Computed values

## Gd6WO12 (space group R-3)
r²SCAN results
ρ_calc: 8.18 g/cc
energy relative to competing phases: -23 meV per atom
E_coh per atom: 6.99 eV atom⁻¹

## K3Cu3SeS2 (space group Cmcm, orthorhombic)
r²SCAN+rVV10 results
volume: 21.9 Å^3/atom

## BaPtSi3 (space group I4mm, tetragonal), (100) surface
r²SCAN results
surface formation energy: 0.85 J m⁻²

## AgGaAlP5 (space group I-4, tetragonal)
r²SCAN results
bulk modulus: 88 GPa

## Cu6AsSe (space group P4mm, tetragonal)
r²SCAN+D4 results
volume: 14.7 Å^3/atom

## MnHg2In4Sn2 (space group P2/m, monoclinic), wavelength: 633, thickness: 10
r²SCAN, for the best-conducting or the mean polarisation results
lowest plasmon excitation energy (polarization-averaged or polarized along the best-conducting direction): 11.48 eV

## LiZr2Ge2 (space group P4/mbm, tetragonal)
r²SCAN results
G: 77 GPa
Young's modulus of elasticity: 186 GPa

## FLiBe (Li2BeF4) (space group Cmcm, orthorhombic)
r²SCAN results
remark: without LO-TO splitting
ω_max(Γ): 917 1/cm

## BaCa(O2)2 (space group P-1)
PBE0 results
remark: without LO-TO splitting
ω_max(Γ): 995 1/cm

## NdCr(BO3)2 (space group R-3)
HSE06 results
remark: 4f levels left out
calculated energy band gap: 5.11 eV

## GaAlTiO5 (space group Amm2, orthorhombic)
HSE06 results
calculated energy band gap: 4.79 eV

## Ca2La2TaNbV2O12 (space group Pc, monoclinic)
r²SCAN+U results
bulk modulus: 160 GPa

## NiGa (space group P6/mmm)
r²SCAN results
formation enthalpy: -0.40 eV atom⁻¹
observed: NiGa (Pm-3m): formation enthalpy -89.7 kJ/mol (give or take 0.02, by high-temperature direct synthesis calorimetry)

## Mo3C2 (space group R-3c)
anisotropic Eliashberg theory in r²SCAN results
r2SCAN superconducting critical temperature from the anisotropic Eliashberg equations: 25.5 K
observed: Mo3C2 (complex hexagonal, P63/mmc): superconducting temperature 9 K (transition midpoint, quenched, sensitive to quench severity)

## In2C3Te3 (space group P3m1, trigonal)
r²SCAN+rVV10 results
formation enthalpy: -0.23 eV atom⁻¹

## YCo2Si2 (space group I4/mmm)
r²SCAN results
G: 109 GPa